Calculated properties

Task: estimate the a Pourbaix diagram (r²SCAN, with tabulated energies of ions and oxides) result for MnFeCo₃Si (P3m1) (pH: 0).
Answer: ΔG_pbx (pH 0, 0.34 V) 2.23 eV per atom, fraction of atoms, not counting oxygen and hydrogen, that pass into solution or the gas phase at pH 0 and a potential of 0.34 V 100 % and volume ratio of oxygen-containing solid products to the parent phase at pH 0 and 0.34 V 0.0

Task: estimate the DFT (r2SCAN) result for Li₃Ti₃Mo₄Si₄N₁₆ (P3m1).
Answer: heat of formation -1.16 eV per atom

Q: What does DFT (r2SCAN) give for GdAg₈CuHg₁₄Ga₈S₃₂ (P4̄)?
A: The modulus of rigidity (G) is 16 GPa and the elastic modulus (E) is 45 GPa.

Task: estimate the HSEsol result for Ba₁₆CuAl₆TaSb₈S₄₀ (Cm).
Answer: volume 26.3 Å^3/atom